Computed values

According to DFT-PBEsol, Ga6AlP6As (R3m) has a calculated maximum bandgap in the neighbourhood of the Fermi energy of 1.164 eV and a calculated energy gap between occupied and unoccupied states of 1.164 eV.
According to TM, a Pb-on-Ga substitution (site 2 of 3) in In4Ga3BP8 (P2) (1 in 6) has a calculated maximum bandgap in the neighbourhood of the Fermi energy of 0.540 eV and a calculated energy gap between occupied and unoccupied states of 0.000 eV.
At the DFT-r2SCAN level, a Ge-on-Ga substitution in barium gallate (BaGa2O4) (Ama2) (1 in 12) shows a calculated maximum bandgap in the neighbourhood of the Fermi energy of 3.561 eV and a calculated energy gap between occupied and unoccupied states of 0.000 eV.
At the AM05 level, a neutral He interstitial in NaCaLuH6 (P-6) (27-atom cell) shows a calculated maximum bandgap in the neighbourhood of the Fermi energy of 2.990 eV and a calculated energy gap between occupied and unoccupied states of 2.990 eV.
According to PBE0, a neutral As interstitial in TlMnAsI6 (P312) (27-atom cell) (remark: doubtful) has a calculated maximum bandgap in the neighbourhood of the Fermi energy of 1.816 eV.
At the DD-PBE0 level, a Sb-on-Bi substitution in Cs2Rb2HgBi2 (R-3m) (12.5% Sb) shows a calculated maximum bandgap in the neighbourhood of the Fermi energy of 1.227 eV and a calculated energy gap between occupied and unoccupied states of 1.227 eV.
According to HSE06+D3(BJ), a neutral Se-site vacancy (site 2 of 2) in ZrSe2Br2 (C2/m) (30-atom cell) has a calculated maximum bandgap in the neighbourhood of the Fermi energy of 2.118 eV and a calculated energy gap between occupied and unoccupied states of 2.118 eV.
At the PBE0 level, zinc metasilicate (ZnSiO3) (R3m) shows a calculated maximum bandgap in the neighbourhood of the Fermi energy of 4.769 eV and a calculated energy gap between occupied and unoccupied states of 4.769 eV.
At the PBE0-1/3 level, Sn2Si3 (I-4m2) shows a calculated maximum bandgap in the neighbourhood of the Fermi energy of 1.591 eV and a calculated energy gap between occupied and unoccupied states of 1.591 eV.
According to HISS, an I-on-Cl substitution in a sheet of scandium oxychloride (ScOCl) (1 in 8) has a calculated maximum bandgap in the neighbourhood of the Fermi energy of 5.248 eV and a calculated energy gap between occupied and unoccupied states of 5.248 eV.
At the r²SCAN+D3(BJ)-ATM level, a neutral Sc vacancy (site 1 of 2) in La3ScO6 (R-3) (40-atom cell) shows a calculated maximum bandgap in the neighbourhood of the Fermi energy of 4.449 eV and a calculated energy gap between occupied and unoccupied states of 0.000 eV.
At the DFT-r2SCAN level, a neutral Bi antisite on the Se site in Ca4NBiSe (Cmcm) (28-atom cell) shows a calculated maximum bandgap in the neighbourhood of the Fermi energy of 1.054 eV and a calculated energy gap between occupied and unoccupied states of 0.000 eV.
At the r²SCAN+rVV10 level, delafossite copper gallium oxide (R-3m) shows a calculated maximum bandgap in the neighbourhood of the Fermi energy of 1.247 eV and a calculated energy gap between occupied and unoccupied states of 1.247 eV. Measurements on it find a band gap of 2.55 eV (powder, optical absorption).
According to B3PW91, neutral interstitial Ti in Mg6TiO8 (Fm-3m) (30-atom cell) has a calculated maximum bandgap in the neighbourhood of the Fermi energy of 3.076 eV, a calculated energy gap between occupied and unoccupied states of 2.106 eV, a total spin magnetic moment of the cell of 1.999 μ_B and a maximum spin magnetic moment on a single atom of 0.804 μ_B.
At the DFT-HSE06 level, Cu substituting for Sn in Pb3SnS4 (Pm) (1 in 4) shows a calculated maximum bandgap in the neighbourhood of the Fermi energy of 0.489 eV and a calculated energy gap between occupied and unoccupied states of 0.000 eV.
At the DFT-r2SCAN level, a Cu-on-In substitution in rh-indium oxide (1 in 12) shows a calculated maximum bandgap in the neighbourhood of the Fermi energy of 1.253 eV and a calculated energy gap between occupied and unoccupied states of 1.253 eV. In the lab, undoped In2O3 (corundum (α), R-3c) shows an optical gap of 3.7 eV.
At the TPSS level, a 2D form of ZrSe2Cl2 shows a calculated maximum bandgap in the neighbourhood of the Fermi energy of 1.500 eV and a calculated energy gap between occupied and unoccupied states of 1.500 eV.
According to DFT-r2SCAN, Sn5PbSiO8 (Imm2) (far pair) has a calculated maximum bandgap in the neighbourhood of the Fermi energy of 1.704 eV and a calculated energy gap between occupied and unoccupied states of 1.704 eV.
At the optB88-vdW level, gallium tantalate (GaTaO4) (Pnc2) shows a calculated maximum bandgap in the neighbourhood of the Fermi energy of 3.456 eV and a calculated energy gap between occupied and unoccupied states of 3.456 eV. When GaTaO4 (P2/c) is measured, the band gap is 4.61 eV (powder, diffuse reflectance).
According to TASK, Na2HSI (P21/m) has a calculated maximum bandgap in the neighbourhood of the Fermi energy of 6.037 eV and a calculated energy gap between occupied and unoccupied states of 6.037 eV.
According to DFT-PBEsol, a Cd-on-Ge substitution in germanium disulfide (GeS2) (P42/nmc) (1 in 8) has a calculated maximum bandgap in the neighbourhood of the Fermi energy of 0.942 eV and a calculated energy gap between occupied and unoccupied states of 0.000 eV. Experimentally, undoped GeS2 (amorphous) has an optical gap of 3.15 eV.
At the r²SCAN+D3(BJ) level, CdAt2 (C2/m) shows a calculated maximum bandgap in the neighbourhood of the Fermi energy of 1.872 eV and a calculated energy gap between occupied and unoccupied states of 1.872 eV.
At the DFT-r2SCAN level, a neutral Te antisite on the Se site (site 3 of 3) in Pb8Se5Te3 (R-3m) (48-atom cell) shows a calculated maximum bandgap in the neighbourhood of the Fermi energy of 0.807 eV and a calculated energy gap between occupied and unoccupied states of 0.807 eV.
At the HISS level, a Br-on-I substitution in γ-silver sulfide iodide (1 in 9) shows a calculated maximum bandgap in the neighbourhood of the Fermi energy of 2.064 eV and a calculated energy gap between occupied and unoccupied states of 2.064 eV. Measurements on undoped Ag3SI (β, Pm-3m) find an optical gap of 1.11 eV (298 K, annealed, photoacoustic spectroscopy).